Benchmark for Na2SrMg(PO4)2 (P21/c)

Volume
- measured: 11.61 Å³/atom (diffraction)
- calculated, r²SCAN: 11.56 Å³/atom